Within DFT-r2SCAN, the (010) surface of NaAg2GaF6 [P21/c] is found to have a surface energy γ of 0.49 J/m². Within r2SCAN+rVV10, the molybdenum carbide Mo<sub>2</sub>C [P-31m, No. 162] is found to have a total magnetic moment per atom of 0.00 Bohr magnetons per atom. The (21-31) surface of scandium vanadium oxide Sc<sub>6</sub>VO<sub>12</sub> [R-3, No. 148] was studied in DFT-r2SCAN, where its surface energy γ equals 0.78 J/m². Within DFT-r2SCAN, WOsB2 [Amm2] is found to have a volume of 10.2 Å^3/atom. Within DFT-r2SCAN, the nickel manganese iron oxide NiMnFeO<sub>4</sub> [Imma, No. 74] is found to have a total magnetic moment per atom of 0.14 Bohr magnetons per atom. Within perturbation theory (r2SCAN), K2AgTaTe4 [Fddd] is found to have an electronic relative permittivity ε<sub>el</sub> provided to AMSET of 5.8. Within DFT-r2SCAN, B2 NiAl [Pm-3m] is found to have a ρλ product of 7.3 10⁻¹⁶ Ω m², a resistivity times electron mean free path along the axis where the product is smallest of 7.3 10⁻¹⁶ Ω m², a worst-axis ρλ product of 7.3 10⁻¹⁶ Ω m² and a charge-current spin polarization P<sub>j</sub> (majority spin positive) of 0.00 %. WSeS [Pnma, No. 62] was studied in r2SCAN+rVV10, where its K<sub>0</sub> equals 54 GPa. Within DFT-HSE06, the titanium vanadium oxide Ti<sub>2</sub>V<sub>2</sub>O<sub>7</sub> [P-1, No. 2] is found to have a calculated direct gap E<sub>g</sub>^dir of 2.41 eV. Ga2SiS [I-42d] was studied in Boltzmann equation in the hybrid HSE06, where its κ<sub>C</sub>/(κ<sub>P</sub> + κ<sub>C</sub>) at room temperature (phonon BTE, HSE06) equals 1.45 %, its max-to-min anisotropy ratio of the phonon thermal conductivity at room temperature from HSE06 BTE calculations equals 1.05, its smallest principal value of the HSE06 BTE lattice thermal conductivity tensor at room temperature equals 11.86 W/m-K, its mode-averaged relative phonon linewidth ⟨Γ/ω⟩ (HSE06 + BTE, 300 K) equals 1.56 %, its mean phonon thermal conductivity at room temperature from Boltzmann transport with the HSE06 hybrid functional equals 12.05 W/m-K and its HSE06 mean lattice thermal conductivity κ<sub>lat</sub> at room temperature including boundary scattering in 20 nm grains equals 2.6 W/m-K. Within r2SCAN+rVV10, Cd4ZnTe5 [R3m] is found to have a volume of 33.3 Å^3/atom. magnesite (MgCO3) [R-3c] (temperature: 300) was studied in Boltzmann equation in PET-MAD, on a structure that the potential relaxed and DFT didn't, where its direction-averaged lattice thermal conductivity at room temperature from the phonon BTE with a machine-learning interatomic potential equals 17.37 W/m-K, its κ<sub>ph</sub> at room temperature along the most thermally conductive direction, from the BTE using a machine learning potential (MLP) equals 18.02 W/m-K, its phonon thermal conductivity κ<sub>ph</sub> in the direction where it is lowest, from the Boltzmann equation with an ML potential at room temperature equals 17.05 W/m-K, its κ<sub>L</sub> anisotropy (max/min) at room temperature from the phonon BTE with an ML potential equals 1.06, its orientation-averaged phonon thermal conductivity at room temperature excluding phonon-isotope scattering (BTE with MLIP force constants) equals 17.86 W/m-K and its avg. phonon linewidth/frequency (300 K, BTE, ML potential) equals 1.00 %. When it is measured, the thermal conductivity is 7.95 W/(m K) (polycrystal, 99% dense, 308 K, measured on a machined disk). Within DFT-r2SCAN, HfZr<sub>7</sub> intermetallic [Immm, No. 71] is found to have a r²SCAN fraction of the positive part of CTE(300 K) compensated by modes with γ<sub>i</sub> < 0 of 0.00 %, a direction-averaged CLTE at room temperature (full QHA with r2SCAN) of 6.8 ppm/°C and a Young's modulus times the square of the r2SCAN mean linear thermal expansion coefficient at room temperature of 5.37 J/(m³ K²). Within Slack's formula on r2SCAN+D3's elastic constants, Sb<sub>4</sub>S<sub>3</sub> [Pnma, No. 62] is found to have a κ<sub>lat</sub> at room temperature from Slack's equation of 0.3 W/m-K. Within DFT-r2SCAN, the manganese iron germanide Mn<sub>3</sub>FeGe<sub>2</sub> [Amm2, No. 38] is found to have a mass density of 7.29 g/cm³, an energy relative to competing phases of 82 meV/atom, an energy of cohesion of 3.77 eV atom⁻¹ and a DOS at the Fermi level of 0.43 per eV per atom. the calcium bismuth manganese oxide Ca<sub>2</sub>BiMnO<sub>6</sub> [P2<sub>1</sub>/c, No. 14] was studied in DFT-r2SCAN, where its Young's modulus (Y) equals 189 GPa.